DFT results

SevenNet-0 (machine-learned potential) predicts that tetragonal FeCo2PtN (space group P4/mmm, #123) has a K0 of 189 GPa.
PBEsol predicts that Ti6In2CN (space group Fm-3m) has a K0 of 164 GPa.
PET-OMat-S (machine-learned potential) predicts that LiGaSn (space group Fmmm) has a K0 of 34 GPa.
PBEsol predicts that tetragonal HfZr2Ru3 (space group P4/mmm, #123) has a K0 of 203 GPa.
MACE-MPA-0 (machine-learned potential) predicts that MgAg2SiTe4 (space group I-42m) has a K0 of 37 GPa.
PET-OMAD-S (machine-learned potential) predicts that CaSnO3 (space group Cmcm) has a K0 of 139 GPa. In experiments on CaSnO3 (Pnma), the bulk modulus is 163 GPa (high-pressure diffraction).
GFN1-xTB (tight binding) gives trigonal TlGa4AlP6 (space group P3m1, #156) a K0 of 62 GPa.
PBEsol predicts that cubic Ba2CrNbO6 (space group Fm-3m, #225) (remark: not the ground state) has a K0 of 174 GPa.
HSE06 predicts that orthorhombic V5Cr (space group Cmmm, #65) (remark: doubtful: it relaxed to a cell whose proportions differ from the given one's by over 8%) has a K0 of 217 GPa.
PBEsol gives orthorhombic RbLiCdSeS (space group C2221, #20) a K0 of 25 GPa.
PBEsol predicts that Ba2YPdO6 (space group Fm-3m) has a K0 of 143 GPa.
PBE0 gives rhombohedral CuAgV2O6 (space group R3, #146) (remark: doubtful: it relaxed to a cell whose proportions differ from the given one's by over 8%) a K0 of 51 GPa.
PBEsol gives cubic ordered PdAl0.75In1.25 (space group P-43m, #215) a K0 of 101 GPa.
MACE-MPA-0 (machine-learned potential) predicts that hexagonal Mg3CuNi2In3 (space group P-62m, #189) has a K0 of 67 GPa.
HSE06 predicts that tetragonal CaZnGa3 (space group I-4m2, #119) has a K0 of 59 GPa.
PET-OMat-S (machine-learned potential) gives rhombohedral Mg4Rh3Ni (space group R-3m, #166) a K0 of 108 GPa.
HSE06 gives tetragonal VPd2Zn (space group P4/mmm, #123) a K0 of 180 GPa.
PBEsol predicts that monoclinic Ir2CuZn (space group C2/m, #12) has a K0 of 254 GPa.
MACE-MPA-0 (machine-learned potential) predicts that rhombohedral Eu4MgSe2Te3 (space group R3m, #160) has a K0 of 41 GPa.
HSE06+D3(BJ) gives tetragonal Ti2SiPTe2 (space group P-4m2, #115) a K0 of 76 GPa.
r²SCAN gives tetragonal Na2MgGeTe4 (space group I-4, #82) (remark: doubtful: it relaxed to a cell whose proportions differ from the given one's by over 8%) a K0 of 19 GPa.
PBEsol gives monoclinic Cd4Zn2SeS3Te2 (space group C2, #5) a K0 of 56 GPa.
PBE0+SOC gives rhombohedral Ca4N2HI (space group R-3m, #166) a K0 of 54 GPa.
GFN1-xTB (tight binding) predicts that monoclinic Pb6SSe5 (space group C2/m, #12) has a K0 of 100 GPa.